First-principles data

- ScGaBr₆ (space group No. 225): r²SCAN calculated Eg^dir 0.981 eV
- BiAs₂GaSe₂Te₄ (space group No. 6): HSE06 calculated Eg^dir 0.365 eV
- CsAlSe₂ (space group No. 15): HSE06 calculated Eg^dir 3.812 eV, mh* (harmonic average over directions) 1.435 m_e
- ramsdellite titanium dioxide, under uniaxial strain of +2.4% in the [001] direction, other dimensions fixed: HLE17 calculated Eg^dir 2.633 eV [measured: unstrained TiO2 (anatase, I41/amd): smallest direct gap = 3.5 eV]
- argutite (germanium dioxide), -0.5% uniaxial deformation along [100]: LDA calculated Eg^dir 1.530 eV [measured: unstrained GeO2 (rutile, P42/mnm): band gap = 4.68 eV (10 K, optical absorption)]
- Sn2S3Se (space group P-1): PBEsol0 calculated Eg^dir 2.300 eV
- ScSb3Se4Te2 (space group Cm), -2% uniaxial strain along [010]: HSE06+D3 calculated Eg^dir 1.249 eV
- BiSbO4 (space group I41/amd), on the lattice of BiVO4: HSE06 calculated Eg^dir 3.529 eV, mh* (harmonic average over directions) 0.669 m_e
- BiN9 (space group R-3): HSE06+D3 calculated Eg^dir 3.845 eV, mh* (harmonic average over directions) 1.970 m_e
- AgGaTeS (space group I212121), on the lattice of AgInTeS: HSE03 calculated Eg^dir 0.954 eV
- Pb₄SnS₄Te (space group No. 107), -0.5% uniaxial deformation along [100]: r²SCAN calculated Eg^dir 0.737 eV
- silver antimony sulfide (space group No. 62), -0.5% isotropic strain within the (010) plane: HSE06 calculated Eg^dir 1.973 eV, mh* (harmonic average over directions) 1.425 m_e, strain energy Es 0.287 meV/atom, average in-plane stress (tensile positive) -0.318 GPa [measured: unstrained AgSbS2 (miargyrite, monoclinic, Cc): band gap = 1.72 eV (powder, diffuse reflectance spectroscopy)]
- HgZn3S4 (space group P3m1), +2% biaxial strain in the (0001) plane, other dimensions held: GW (G0W0 from r2SCAN) calculated Eg^dir 1.857 eV
- rubidium dibromoiodide (space group No. 166): HSE06 calculated Eg^dir 3.277 eV
- Li₄NiPtSe₄ (space group No. 8): evGW0@PBEsol calculated Eg^dir 1.439 eV
- xenon (space group No. 229), at a pressure of 0.5 GPa: GW (G0W0 from HSE06) calculated Eg^dir 9.627 eV, median optical excitation energy 13.33 eV [measured: Xe (Fm-3m) at ambient pressure: band gap = 9.28 eV (experimental value quoted from Haensel et al.)]